Benchmark for K2NHS2O7 (P21/c)

Volume. Calculations give 14.97 Å³/atom with r2SCAN. Experiment gives 14.99 Å³/atom (diffraction).